Simulation summary

Compound, Symmetry, Case, Method, Result, lab value
As1 Be1 Li1, #129, +1.5% equibiaxial strain in (110), DFT (PBE), average volume per atom 14.7 Å3/atom, unstrained As1 Be1 Li1 (P4/nmm): volume = 14.57 Å³/atom (diffraction)
As4 In6 N1 P1, #25, "+2.4% equibiaxial strain in (001), other strain components zero", DFT (PBE), calculated bandgap 0.00 eV, -
Ge1 Mn1 Te4 Tl2, #121, -, DFT (PBEsol), calculated bandgap 0.00 eV, -
Ba3ZrTi2O9, P4mm, "+2% biaxial strain in the (001) plane, other dimensions held", DFT (PBEsol), average nearest-neighbor distance 2.168 Å; min. O–1NN distance 1.866 Å; longest center-to-vertex distance in the O coordination polyhedron 2.071 Å, -
In2AsN, P-4m2, -, PET-MAD-S 1.6 (machine-learned potential), average volume per atom 21.3 Å3/atom, -
Co5 Ge3 Ni2 Si1, #187, under an applied pressure of 6 GPa, r2SCAN meta-GGA, calculated bandgap 0.00 eV, -
pyrochlore Nd2Ir2O7, -, +1.5% equibiaxial strain in (001), DFT (PBE), average volume per atom 13.0 Å3/atom, -
Ge1 Li4 Mg1 O4, #12, -, DFT (PBEsol), heat of formation -1.72 eV atom⁻¹, -